Ag2Al2STeSe2 (space group C2)
functional: HSE06
calculated smallest direct gap: 2.318 eV

Sn2Cl3Br (space group Cmcm)
functional: LDA
remark: doubtful: it includes the strain energy of another functional's geometry
energy of formation: -1.03 eV/atom

IrRhPt10 (space group C2/m), (001) biaxial strain, ε = +1.5%
functional: r2SCAN
lowest optical phonon at the zone centre (negative if imaginary): 79.83 cm⁻¹

NaAgS (space group P4/nmm)
functional: TASK
calculated smallest direct gap: 1.709 eV

Cd4SSe2Te (space group P-4m2)
functional: HSE06
calculated band gap: 1.40 eV

Fe2As2O7 (space group C2/m)
functional: r2SCAN
remark: doubtful: it relaxed to a cell whose proportions differ from the given one's by over 8%
lowest optical phonon at the zone centre (negative if imaginary): -57.51 cm⁻¹

LiC2O2 (space group C2/m), +1% biaxial strain in the (010) plane
functional: HSE06
lattice constant a: 7.394 Å
lattice constant b: 9.455 Å
lattice constant c: 3.382 Å
density: 1.827 g/cm³
mean distance to the nearest neighbour: 1.389 Å
shortest distance from O to its first shell of neighbours: 1.243 Å
experiment: LiC2O2 (C2/m): a = 7.107, b = 9.563, c = 3.297 Å (295 K, X-ray powder diffraction, on the paper's own axes)

NbV2N (space group C2/m)
functional: PET-OMat-S (machine-learned potential)
lowest optical phonon at the zone centre (negative if imaginary): 189.4 cm⁻¹

SrCaIr2Fe2Ge4 (space group C222)
functional: PBEsol
volume: 17.4 Å³/atom

Sn2GeSi (space group P-4m2), (001) biaxial strain, ε_∥ = -1.5%, ε_⊥ = 0
functional: revM06
calculated smallest direct gap: 2.080 eV

MnFeAl (space group P4/nmm)
functional: vdW-DF
density of states within about 0.2 eV of the Fermi level: 0.872 states/eV per atom
spin polarisation near the Fermi level: 22.52 %
largest spin moment on one atom: 1.805 μB

Co2MnIn (space group Fm-3m)
functional: r2SCAN
remark: without LO-TO splitting
top optical phonon: 245 cm-1

In2AlGaS6 (space group P1), in the In2AlGaSe6 lattice
functional: HSE06
calculated smallest direct gap: 2.719 eV

InGa2Al (space group Pmmm)
functional: SevenNet-l3i5 (machine-learned potential)
remark: doubtful: it relaxed to a cell whose proportions differ from the given one's by over 8%
shear modulus (Hill average): 6.16 GPa
Young's modulus (Hill average): 17.73 GPa
Poisson's ratio (Hill average): 0.440
longitudinal speed of sound in a polycrystal: 3.194 km/s
transverse speed of sound in a polycrystal: 1.044 km/s
elastic Debye temperature: 128.9 K

Ti6AuPd (space group Pm-3)
functional: LDA
energy of formation: -0.42 eV/atom

Sr2CdO3 (space group I4/mmm), external pressure of 16 GPa
functional: PBEsol
calculated band gap: 1.90 eV